Calculated properties

Calculations on In substituting for Hf in HfTe2 (P-3m1) (1 in 9) with r2SCAN+rVV10 (remark: doubtful: it includes the strain energy of another functional's geometry) yield a substitutional energy of 2.46 eV.
With DFT-PBEsol, we obtain for the (111) facet of cubic Co (Fd-3m) (film thickness 13.2 Å) a DOS near E<sub>F</sub> (about ±0.2 eV) of 1.156 states/eV per atom, a spin polarization near E<sub>F</sub> of -66.69 % and a maximum local spin moment of 1.842 Bohr magnetons.
With PET-OMat-S+D3(BJ) (machine-learned potential), we obtain for monoclinic ordered Si<sub>2.5</sub>Ge<sub>0.5</sub>N<sub>4</sub> (Pm) a cell volume per atom of 10.8 Å³/atom.
Calculations on W substituting for Ta (site 1 of 2) in LaYTa2O8 (P2) (1 in 4) with DFT-PBE yield a M<sub>tot</sub> per cell of 1 Bohr magnetons.
With DFT-r2SCAN, we obtain for neutral H<sub>i</sub> in rhombohedral ordered Zr<sub>0.4</sub>Ti<sub>0.6</sub>N (R-3m) (40-atom cell, chemical potentials of the pure elements) (remark: doubtful: it includes the strain energy of another functional's geometry) a ΔE<sub>f</sub> of 1.87 eV.
Calculations on the (100) facet of orthorhombic Al2 As2 In1 Sb1 (Imm2) (film thickness 4.2 Å) with DFT-PBEsol yield an average nearest-neighbor distance of 2.483 Å, a distance between the top and bottom atomic planes of the slab of 2.971 Å and a minimum distance between any two atoms of 2.402 Å.
With r2SCAN+D3(BJ), we obtain for a sheet of PbZrBr6 (P312) (1 layer) a cleavage energy E<sub>cl</sub> of 0.15 J/m².
In experiments on BN (F-43m), the volume is 5.91 Å³/atom (diffraction). With DFT-PBEsol, we obtain for wurtzite BN a cell volume per atom of 5.9 Å³/atom.
With DFT (LDA), we obtain for an isolated sheet of 2H-WTe<sub>2</sub> (2-layer) an ionization potential of 4.83 eV.
Calculations on the (001) facet of tetragonal ordered Sc<sub>0.8</sub>In<sub>0.2</sub>N (I4/m) (film thickness 4.5 Å) with DFT (LDA) yield an electron affinity (EA) of 2.90 eV.
Calculations on the (010) facet of monoclinic La1 O3 Y1 (P2<sub>1</sub>/m) (film thickness 3.8 Å) with DFT-r2SCAN (remark: doubtful: it includes the strain energy of another functional's geometry) yield a surface energy per unit area of 1.08 J/m².
Calculations on neutral V<sub>Cd</sub> (site 2 of 7) in rhombohedral Cd7 S5 Te2 (R3m) (periodic cell with 42 atoms) with PBE+D3(BJ) yield a computed widest gap in the density of states around E<sub>F</sub> of 0.281 eV and a computed electronic gap between occupied and empty levels of 0.000 eV.
With DFT-PBE, we obtain for triclinic ordered Mg<sub>0.625</sub>Zn<sub>0.375</sub>O (P-1) a unit-cell parameter a of 3.030 Å, a b-axis length of 6.764 Å and a unit-cell edge length c of 8.016 Å.
With PBE+D3(BJ), we obtain for the (11-20) surface of In4As3Sb (P3m1) (11.1 Å film) a computed lowest direct band-gap energy E<sub>dir</sub> of 0.677 eV.
Calculations on neutral Ge<sub>Si</sub> in orthorhombic ordered Sn<sub>0.25</sub>Si<sub>0.25</sub>Ge<sub>0.5</sub> (Pmn2<sub>1</sub>) (periodic cell with 32 atoms) with DFT-PBE yield a DOS near E<sub>F</sub> (about ±0.4 eV) of 0.050 states/eV per atom.
Calculations on neutral V<sub>N</sub> in trigonal C1 N2 Zr3 (P-3m1) (periodic cell with 24 atoms) with AM05 yield a DOS near E<sub>F</sub> (about ±0.4 eV) of 0.309 states/eV per atom.